With DFT (PBEsol), we obtain for InAlN2 [No. 156] a calculated widest gap near the Fermi level of 0.831 eV and a calculated gap between filled and empty levels of 0.831 eV. Experiment gives Al0.5In0.5N (alloy, wurtzite, P63mc) an optical gap of 2.56 eV (film, sputtered on sapphire, degenerate n-type 10^20-10^21 cm-3, Burstein-Moss shifted).
With PET-OMat-S (machine-learned potential), we obtain for PdPtS2 [No. 98] a shear modulus (Hill average) of 27.27 GPa, a Young's modulus (Hill average) of 75.13 GPa, a highest zone-centre vibration of the computed cell of 421.6 cm⁻¹, an energy of mixing from PtS and PdS in the P42/mmc structure of -0.186 meV/atom and a Poisson's ratio (Hill average) of 0.378.
Calculations on I on the Te site (ITe) in a sheet of InTe (12.5% I) with DFT (PBE) yield a height between the outermost atoms of 5.670 Å, a mean distance from the doped site to its 3 nearest neighbours of 3.085 Å and a change in area per atom of 2.444 %.
Calculations on a neutral Hf vacancy (site 1 of 2) in Hf2MoWO10 [Cm] (28-atom cell) with DFT (PBEsol) (remark: doubtful: the average over energy may be far from the value at the Fermi level itself, and can even change the other way) yield a density of states within about 0.4 eV of the Fermi level of 0.049 states/eV per atom.
With mBJ, we obtain for W substituting for Nb in KNbO3 [P4mm] (under +2.25% of biaxial strain in the (001) plane, 25% W) a calculated widest gap near the Fermi level of 2.259 eV and a calculated gap between filled and empty levels of 0.000 eV.
Calculations on a neutral Zr antisite on the Rh site (ZrRh) in CuAl2-type Zr2Rh (24-atom cell) with AM05 yield a density of states within about 0.4 eV of the Fermi level of 1.261 states/eV per atom.
With PBE+U+D3, we obtain for Cu on the Mg site (CuMg) (site 1 of 3) in Mg5Zn2O7 [No. 12] (20% Cu) a calculated gap between filled and empty levels of 1.237 eV.
With revPBE, we obtain for Bh-ordered CoPt a density of states within about 0.2 eV of the Fermi level of 0.956 states/eV per atom, a mean Fermi velocity of 3.802 10⁵ m/s, a spin polarisation near the Fermi level of -63.09 % and a largest spin moment on one atom of 1.953 μB. In experiments on CoPt (P4/mmm), the ordered moment is 1.7 μB (powder, for Co, neutron diffraction).